r²SCAN gives MnCoFe3Ni3 (space group I4mm, tetragonal) an average volume per atom of 11.5 A^3/atom.
r²SCAN predicts that the (11-20) surface of TiTaW (space group P3m1) (11.3 Å film) has a vacuum work function of 4.73 eV.
r²SCAN-L predicts that neutral antisite Ca on the La sublattice (Ca_{La}) in CaLaCo4 (space group F-43m, cubic) (24-atom cell) has an electronic DOS in a window of about ±0.4 eV centered on the Fermi energy of 1.036 states/eV per atom, a spin polarisation near the Fermi level of -60.81 %, a total magnetic moment per cell of 18.67 Bohr magnetons and a maximum atom-resolved spin moment of 1.475 Bohr magnetons.
r²SCAN gives the (110) surface of Mg3Au4Zn (space group P4/mmm) (11.5 Å film) an average nearest-neighbor distance ⟨d_NN⟩ of 2.765 Å, a vertical distance between the film's topmost and bottommost nuclei of 9.394 Å and a minimum nearest-neighbour distance of 2.722 Å.
TM predicts that InGa3Sb4 (space group Pmm2, orthorhombic) has a calculated highest occupied to lowest unoccupied eigenvalue gap of 0.087 eV.
HSE06+D3(BJ) gives Ta substituting for Hf (site 3 of 4) in Hf4SSe7 (space group Pm) (1 in 8) (remark: doubtful) a calculated widest band gap in the vicinity of the Fermi level of 0.516 eV, a total magnetic moment per cell of 0.500 Bohr magnetons and a maximum atom-resolved spin moment of 0.232 Bohr magnetons.
HSE06 predicts that the (10-10) face of Mn2Co3Ge (space group P-3m1, trigonal) (6.9 Å film) has a net magnetization of 1.95 Bohr magnetons per atom.
GGA-PBEsol gives Ca2In3 (space group Fdd2, orthorhombic) a compression modulus of 40 GPa.
r²SCAN+D3(BJ)-ATM predicts that a neutral Mo vacancy (next to 5 S and 1 Se) in Mo2Re2S7Se (space group Pm) (24-atom cell) has an electronic DOS in a window of about ±0.4 eV centered on the Fermi energy of 0.459 states/eV per atom.
rVV10 gives a neutral Ga vacancy defect (Vac_{Ga}) (site 1 of 2) in In3GaTe2Se2 (space group P3m1, trigonal) (48-atom cell, from the pure elements) a formation energy E_f of 2.15 eV.
GGA-PBEsol predicts that Ag2In2SiSe6 (space group Cc, monoclinic) has a calculated widest band gap in the vicinity of the Fermi level of 0.322 eV and a calculated highest occupied to lowest unoccupied eigenvalue gap of 0.322 eV. Experimentally, it has a band gap of 1.76 eV (100 K, optical absorption edge).
HSE06 predicts that Sr7TaO8 (space group I4/mmm, tetragonal) (far pair) has a calculated widest band gap in the vicinity of the Fermi level of 3.039 eV and a calculated highest occupied to lowest unoccupied eigenvalue gap of 0.000 eV.
TM gives the (110) face of NbPdSi (space group Pnma, orthorhombic) (9.7 Å film) an electronic DOS in a window of about ±0.2 eV centered on the Fermi energy of 0.660 states/eV per atom.
r²SCAN predicts that neutral antisite vanadium on the Mo sublattice in V3Mo2 (space group R-3m, rhombohedral) (35-atom cell) has an average outward movement of the atoms coordinating the defect site of -0.006 Å and a maximum change in position of a host atom of 0.028 Å.
SevenNet-0+D3(BJ) (machine-learned potential) predicts that CdHg3Se4 (space group Pmn2_1, orthorhombic) has an average volume per atom of 29.5 A^3/atom.
SCAN+rVV10 predicts that NiAs-type PtSn has an electronic DOS in a window of about ±0.4 eV centered on the Fermi energy of 0.359 states/eV per atom.
GW (G₀W₀@r²SCAN) gives AgTl2CrCl6 (space group C2/m, monoclinic) a calculated widest band gap in the vicinity of the Fermi level of 3.255 eV and a calculated highest occupied to lowest unoccupied eigenvalue gap of 3.255 eV.
r²SCAN gives the (11-20) face of MgZn4S3Te2 (space group R3m, rhombohedral) (4.0 Å film) a surface energy γ of 0.23 J/m².
r²SCAN predicts that the (010) face of LiCdInSe3 (space group Cm, monoclinic) (10.5 Å film) has an electron affinity of 4.04 eV.
LDA gives a Sb dopant on a Sn site (Sb_{Sn}) in a sheet of tin(IV) oxide (SnO2) (1 in 12) (remark: doubtful: it includes the strain energy of another functional's geometry) a ΔE_sub of 1.66 eV.
mBEEF predicts that the (100) face of HfTiTa2Ge2 (space group I4mm, tetragonal) (5.7 Å film) has an electronic DOS in a window of about ±0.2 eV centered on the Fermi energy of 1.114 states/eV per atom.
GGA-PBEsol gives LaRh4In6 (space group I-42m) a minimum optical phonon frequency ω_min at the Γ point (imaginary modes negative) of 37.92 cm-1.
HSE06 predicts that the (11-20) face of Nb2WTiC4 (space group R3m, rhombohedral) (7.7 Å film) has an electronic DOS in a window of about ±0.2 eV centered on the Fermi energy of 0.303 states/eV per atom.
HISS gives the (100) face of V2Pd5 (space group C2/c, monoclinic) (12.1 Å film) (remark: doubtful) a vacuum work function of 4.42 eV.
LDA predicts that the (001) face of cadmium metagermanate (CdGeO3) (space group C2/c, monoclinic) (5.3 Å film) has an electron affinity of 5.08 eV.
r²SCAN+SOC predicts that a Hf dopant on a Sc site (Hf_{Sc}) in ScZrRh2 (space group P4/mmm, tetragonal) (1 in 8) has an electronic DOS in a window of about ±0.4 eV centered on the Fermi energy of 0.730 states/eV per atom.
SOGGA gives Li8TeSe3O16 (space group P2, monoclinic) an effective mass of electrons of 0.75 m_0.
r²SCAN predicts that VRh (space group P4/mmm, tetragonal) has an electronic DOS in a window of about ±0.4 eV centered on the Fermi energy of 1.041 states/eV per atom.
LDA gives Mg2Cr2O7 (space group C2/m, monoclinic) a net magnetization of 0.18 Bohr magnetons per atom.
GGA-PBEsol predicts that Sc3Ru2Cu (space group P4/mmm, tetragonal) has an average volume per atom of 16.1 A^3/atom.
PET-OMAD-S (machine-learned potential) predicts that Mg3La4Ge (space group P4/mmm, tetragonal) has an average volume per atom of 28.6 A^3/atom.
r²SCAN gives hafnium triselenide (HfSe3) (space group P2_1/m, monoclinic) a calculated widest band gap in the vicinity of the Fermi level of 0.533 eV and a calculated highest occupied to lowest unoccupied eigenvalue gap of 0.533 eV. Measurements on it find an optical gap of 1.02 eV (ZrSe3 type, diffuse reflectance spectroscopy).